DFT results

Crystal, Space group, Case, Functional, Remark, Result, experiment
CsCl-type CoSi, Pm-3m, -, GGA-PBEsol, without LO-TO splitting, highest zone-center phonon frequency 283 cm⁻¹, "CoSi (P213): highest zone-centre phonon 420 cm⁻¹ (single crystal, infrared reflectivity)"
Ba2Mg3Al, R-3m, -, SevenNet-0 (machine-learned potential), -, elastic constant C44 13.04 GPa; Poisson's ratio (Hill average) 0.290; longitudinal speed of sound in a polycrystal 3.541 km/s; transverse speed of sound in a polycrystal 1.926 km/s; elastic Debye temperature 203.4 K, -
dolomite (CaMgC2O6), -, "ε = +1.5% along [0001], all other strain components zero", r²SCAN, -, mean distance to the nearest neighbour 1.481 Å; shortest distance from O to its first shell of neighbours 1.291 Å; longest distance from O to its first shell of neighbours 1.291 Å, -
CsBrF6, R-3m, on the lattice of CsClF6, DD-RSH-CAM, -, computed band gap 7.50 eV, -
In1 Sb1, -, -, TPSS, -, volume 35.9 Å³ per atom, volume 33.85 Å³/atom (diffraction)
C2 Ru4 S1 Se1, P-6m2, -, HSE03+SOC, -, computed band gap 0.00 eV, -
As1 B2 N1, P-4m2, -, r²SCAN, -, volume 9.5 Å³ per atom, -
As1 In5 N2 P2, Imm2, -, r²SCAN+D4, doubtful: so small a gap may close between the k-points, computed band gap 0.03 eV, -
Mg1 Pb2 S3, P-3m1, -, GGA-PBEsol, -, mean electron effective mass 0.27 electron masses, -
Al, Cmcm, -, MS1, -, volume 17.4 Å³ per atom, Al (Fm-3m): volume 16.41 Å³/atom (diffraction)
O4 Ru1 W1, I41md, -, r²SCAN, -, highest zone-centre vibration of the computed cell 875.4 cm⁻¹, -
CdCrF6, R-3, -, B1WC, -, volume 14.1 Å³ per atom, volume 13.42 Å³/atom (diffraction)
Ga1 O4 Ta1, Cmmm, +2% uniaxial strain parallel to [100], GGA-PBEsol, -, "energy relative to the unstrained cell 6.840 meV/atom; uniaxial stress, positive in tension 10.26 GPa", -
In1 Nb1 O4, Cmcm, -, GGA-PBEsol, -, lowest optical phonon at the zone centre (negative if imaginary) 104.5 cm⁻¹; mean electronic relative permittivity 3.904; long-wavelength refractive index (mean over directions) 1.976, -
Al1 Ga3 Sb4, P-4m2, -, optB88-vdW, -, computed band gap 0.00 eV, -
Ba2 F6 Pb1, Immm, -, SevenNet-0 (machine-learned potential), -, volume 19.7 Å³ per atom, -